ordered Ge0.5Si0.5O2 (space group Pmn2_1), (100) facet, 4.2 Å thick film by PBEsol => CBM depth below vacuum 6.92 eV
HfZrTi2O8 (space group Pmm2), neutral O vacancy (site 5 of 8), 24-atom cell, from the pure elements by SevenNet-l3i5 (machine-learned potential) => defect formation energy 6.14 eV
Tl2In2IClBr2 (space group P4mm) by PBE => unit-cell parameter a 4.079 Å, lattice constant c 8.470 Å, calculated density 5.659 g/cm^3, average distance from each atom to its closest neighbor 3.269 Å, avg. distance from Cl to its 14 NNs 3.890 Å, avg. distance from I to its 14 NNs 3.855 Å
gallium oxide (Ga2O3) (space group R3m) by MACE-MPA-0+D3(BJ) (machine-learned potential) => V/N 10.4 Å³ per atom; vs measured: Ga2O3 (C2/m): volume = 10.44 Å³/atom (273 K, diffraction)